Simulation summary

Q: What does r2SCAN+SOC give for Ni (Fm-3m) (+1.5% uniaxial strain along [111])?
A: The electronic density of states near the Fermi level (within about 0.2 eV) is 1.300 states/eV per atom, the highest spin moment of any atom is 0.738 μB and the largest orbital moment magnitude on any atom is 0.049 μB.
Experiment gives unstrained Ni (Fm-3m) an ordered moment of 0.62 μB (for Ni, neutron scattering).

Q: What does SCAN give for In3AlNAs3 (P3m1, #156) (with the lattice vectors of Ga3AlNAs3)?
A: The electronic density of states near the Fermi level (within about 0.2 eV) is 0.064 states/eV per atom.

Q: What does HSE give for InPbSb (P63mc, #186)?
A: The electronic density of states near the Fermi level (within about 0.2 eV) is 0.275 states/eV per atom.

Q: What does HSE give for MgCoCu2B (P4/mmm, #123)?
A: The electronic density of states near the Fermi level (within about 0.2 eV) is 0.300 states/eV per atom.

Q: What does r²SCAN give for Ti2Co3Al2 (R3m, #160)?
A: The electronic density of states near the Fermi level (within about 0.2 eV) is 0.751 states/eV per atom and the highest spin moment of any atom is 1.518 μB.

Task: estimate the vdW-DF result for SrCoHgGa2 (P4/mmm, #123).
Answer: electronic density of states near the Fermi level (within about 0.2 eV) 0.618 states/eV per atom

Task: estimate the DFT-LDA result for MoCr3Al2C2 (P3m1, #156).
Answer: electronic density of states near the Fermi level (within about 0.2 eV) 0.732 states/eV per atom

Task: estimate the rVV10 result for Cu2MnGeS4 (I-42m, #121) ((001) plane strained biaxially by +1%).
Answer: electronic density of states near the Fermi level (within about 0.2 eV) 0.125 states/eV per atom, spin polarization around the Fermi energy 18.29 %, highest spin moment of any atom 4.107 μB, strain energy per atom 0.953 meV per atom and average of the two in-plane principal stresses (tension taken as positive) 0.813 GPa
In the lab, unstrained Cu2MnGeS4 (Pmn21) shows an ordered moment of 4.3 μB (for Mn, neutron diffraction).

Task: estimate the r²SCAN result for TaCo (Pnma).
Answer: electronic density of states near the Fermi level (within about 0.2 eV) 0.565 states/eV per atom

Task: estimate the HSE result for B20 CrGe (P213, #198) (uniaxial strain ∥ [111]: -0.75%) (remark: doubtful: the cell isn't fully relaxed).
Answer: electronic density of states near the Fermi level (within about 0.2 eV) 0.327 states/eV per atom, spin polarization around the Fermi energy -90.84 %, highest spin moment of any atom 2.706 μB, strain energy per atom 91.26 meV per atom and tension-positive uniaxial stress -7.774 GPa

Q: What does GGA-PBEsol give for GdPd3B (Pm-3m, #221) (remark: doubtful)?
A: The electronic density of states near the Fermi level (within about 0.2 eV) is 0.702 states/eV per atom.

Q: What does GGA-PBEsol give for LaFeCuAl5 (Imm2, #44) (applied [001]–[010] shear of +4.5%)?
A: The electronic density of states near the Fermi level (within about 0.2 eV) is 0.504 states/eV per atom, the strain energy per atom is 5.538 meV per atom and the shear stress component is 2.308 GPa.